Compound; Space group; System; experimental value; Method; Remark; Result
monoclinic Sc₂InAlN₄; P2/m, monoclinic; -; -; GGA-PBEsol; -; "Voigt–Reuss–Hill shear modulus 131.5 GPa; aggregate Young's modulus Y (VRH) 326.9 GPa; ν_VRH 0.243; longitudinal sound velocity v_l (polycrystalline) 8.392 km s⁻¹; transverse wave speed c_T in a polycrystalline solid 4.887 km s⁻¹"
tetragonal TiGaAl; P4/nmm, tetragonal; cell parameters taken from HfGaAl; -; GGA-PBEsol; -; "phonon-limited basal-plane resistivity at 300 K 42.00 μΩ cm; phonon-limited electrical resistivity ρ_c at 300 K 33.22 μΩ cm; dimensionless electron–phonon coupling λ_el-ph 0.357; electronic mean free path ℓ at 300 K 5.203 nm"
monoclinic ZrTiV₄Mo₆; C2/m, monoclinic; -; -; GGA-PBEsol; -; average volume per atom 14.8 A^3/atom
c-indium sesquioxide; -; +2.4% isotropic strain within the (001) plane; unstrained In2O3 (cubic bixbyite, Ia-3): highest zone-centre phonon 636.2 cm⁻¹ (single crystal, 10 K, Raman spectroscopy); r²SCAN; without LO-TO splitting; highest phonon wavenumber at q = 0 (without LO–TO splitting) 601 cm^-1
tetragonal Li₂GaVO₄; I4̄, tetragonal; -; -; HSE; -; calculated band-gap energy 3.05 eV
A15 iron; Pm3̄n, cubic; +2.4% isotropic strain within the (001) plane; -; MACE-MPA-0 (machine-learned potential); without LO-TO splitting; highest phonon wavenumber at q = 0 (without LO–TO splitting) 281 cm^-1
tetragonal BaMg₂Cu₂; I4/mmm, tetragonal; -; -; r²SCAN; -; electronic DOS in a window of about ±0.2 eV centered on the Fermi energy 0.543 states/eV per atom
ScPdNi4; F-43m; -; -; AM05; -; electronic DOS in a window of about ±0.4 eV centered on the Fermi energy 1.288 states/eV per atom
OsGa3; P42/mnm; +1.2% biaxial strain in the (001) plane; -; r²SCAN; -; "a 6.561 angstrom; c-axis length 6.702 angstrom; density ρ 9.195 g/cm3; mean nearest-neighbour (NN) spacing 2.470 angstrom; shortest bond length from Os to its first coordination sphere 2.462 angstrom; maximum first-shell bond length around osmium 2.988 angstrom"
monoclinic TiSi₂O₆; C2, monoclinic; -; -; GGA-PBEsol; -; average volume per atom 14.7 A^3/atom
orthorhombic K₂CsI₂Br; Immm, orthorhombic; -; -; r²SCAN; without LO-TO splitting; highest phonon wavenumber at q = 0 (without LO–TO splitting) 109 cm^-1
Fe3Ge; Fm-3m; +2% biaxial strain in the (110) plane; unstrained Fe3Ge (Pm-3m): ordered moment 2.2 μB (for Fe, by magnetisation measurements); DFT-LDA; -; "electronic DOS in a window of about ±0.2 eV centered on the Fermi energy 0.885 states/eV per atom; average band velocity magnitude at E_F 2.547 10⁵ m/s; spin polarisation of the electronic states near the Fermi level -24.51 %; maximum site-projected spin moment 2.519 Bohr magnetons"